DFT results

Formula & Symmetry & Case & Functional & Remark & Result & observed \\
\hline
Zn$_3$MgSe$_2$Te$_2$ & Amm2, No. 38 & - & DFT-LDA & - & CBM effective mass 0.10 m_e & - \\
TaKO$_3$ & R$\bar{3}$, No. 148 & - & r2SCAN meta-GGA & - & ΔH$_f$ -2.88 eV/atom & TaKO3 (perovskite, Pm-3m): formation enthalpy -1408 kJ/mol, or -2.919 eV/atom (powder, calorimetry) \\
Ag$_2$Au$_2$La & I4/mmm, No. 139 & - & DFT (PBEsol) & - & cell volume per atom 21.3 Å^3/atom & - \\
LiC$_2$HO$_2$ & P$\bar{1}$, No. 2 & -1.5% uniaxial strain along [100] & r2SCAN+D3(BJ) & - & mean high-frequency relative permittivity 2.675; orientationally averaged refractive index in the long-wavelength limit 1.636 & - \\
Pd7Cd & Fm-3m & - & DFT (PBEsol) & without LO-TO splitting & ω$_{max}$(Γ) 229 cm-1 & - \\
GaAsSSe$_3$ & P1, No. 1 & - & optB88-vdW & - & CBM effective mass 0.60 m_e & - \\
ThK$_2$Br$_6$ & P$\bar{3}$1m, No. 162 & +2% uniaxial strain along [11-20] & rVV10 & - & strain energy per atom 0.586 meV/atom; σ (uniaxial, tension positive) 0.251 GPa & - \\
W$_2$ScSi$_2$ & P4/mbm, No. 127 & - & HSE06 hybrid DFT & - & cell volume per atom 15.2 Å^3/atom & - \\
AgTa$_3$ & Cmmm, No. 65 & - & HSEsol & - & cell volume per atom 17.4 Å^3/atom & - \\
LaHTe$_2$ & P2$_1$/m, No. 11 & - & r2SCAN+D3(BJ) & - & ΔH$_f$ -1.08 eV/atom & - \\
Au$_2$ScYGe$_2$ & P3m1, No. 156 & +1.6% biaxial strain in the (0001) plane, other dimensions held & PET-OMat-S (machine-learned potential) & - & lowest Γ-point phonon frequency excluding acoustic modes (imaginary reported as negative) 59.25 cm-1 & - \\
Sc$_4$S & R$\bar{3}$m, No. 166 & at 0.5 GPa & HSE06 hybrid DFT & - & cell volume per atom 22.6 Å^3/atom & - \\